Simulation summary

AgNiF5 in C2/c
functional: DFT-HSE06
calculated band gap: 1.5 eV

Rb3NiH5 in P4/mbm
functional: DFT-HSE06
calculated band gap: 3.7 eV

TmWO4Br in P-1
functional: DFT-HSE06
remark: 4f levels left out
calculated band gap: 3.7 eV

K2InSn2Cl7 in Imm2
functional: DFT-HSE06
calculated band gap: 2.8 eV

WOF4 in I4
functional: DFT-HSE06
calculated band gap: 6.3 eV

ZnIn2Te4 in I-42m
functional: DFT-HSE06
calculated band gap: 1.4 eV
expt.: ZnIn2Te4 (phase not stated): band gap 1.41 eV (85 K, indirect, unpolarized reflection)

Hf4Fe3Cu in P4/mmm
functional: DFT-r2SCAN
calculated band gap: 0.0 eV

Ni3Pd in I4/mmm
functional: DFT-HSE06
calculated band gap: 0.0 eV

EuSn(AsO4)2 in C2/m
functional: DFT-HSE06
calculated band gap: 0.6 eV

langbeinite-type Rb2Cd2(SO4)3
functional: DFT-HSE06
calculated band gap: 6.0 eV

PdSnS in Pca2_1
functional: DFT-HSE06
calculated band gap: 0.4 eV

Co3TeO8 in P6_3mc
functional: r2SCAN+U
calculated band gap: 0.6 eV

CaB2O2(OH)4 in C2/c
functional: DFT-HSE06
calculated band gap: 7.6 eV

ordered Mg0.25Zn0.75S in I-42m
functional: DFT-HSE06
calculated band gap: 3.6 eV
expt.: Mg0.25Zn0.75S (alloy, P63mc): band gap 3.95 eV (film, 300 K, optical transmission)

Rb4Hg2O in C2/m
functional: DFT-HSE06
calculated band gap: 0.0 eV

KNaPbCl6 in P-31c
functional: r2SCAN+rVV10
calculated band gap: 2.2 eV

Na2CrCl6 in P2_1/c
functional: DFT-HSE06
calculated band gap: 1.3 eV

MgMnO2 in R-3m
functional: GW (G0W0 from r2SCAN)
calculated band gap: 3.9 eV

Th2N2S in P-3m1
functional: DFT-HSE06
calculated band gap: 2.4 eV

Ba6PSe2Br3 in C2/m
functional: r2SCAN+rVV10
calculated band gap: 0.0 eV

NiRh2 in P4/nmm
functional: DFT-r2SCAN
calculated band gap: 0.0 eV

Sr2GaIrO6 in P2_1/c
functional: DFT-HSE06
calculated band gap: 1.4 eV

PbVO2(PO4) in P2_1/c
functional: DFT-HSE06
calculated band gap: 3.6 eV

K2ThBr2Cl4 in I4/mmm
functional: r2SCAN+rVV10
calculated band gap: 4.8 eV